When Sn (I41/amd) is measured, the volume is 27.06 Å³/atom (298 K, diffraction). With DFT (PBE), we obtain for BC8 tin an atomic volume of 33.3 Å^3/atom.
Calculations on tetragonal CsK<sub>2</sub>Ni<sub>2</sub>F<sub>7</sub> in I4/mmm, no. 139 with PBE+U yield a largest local magnetic moment (spin contribution) of 1.830 Bohr magnetons.
With rev-vdW-DF2, we obtain for monoclinic MgCdSn<sub>2</sub>Se<sub>4</sub> in P2/m, no. 10 a mean first-shell distance at the Se site of 2.861 Å.
As measured, unstrained AlAs (F-43m) has an electron mass of 0.71 m_e (density-of-states, X minimum). With DFT (PBE), we obtain for zinc-blende AlAs in F-43m (+2.4% uniaxial strain along [001]) an electron effective mass of 0.33 m₀.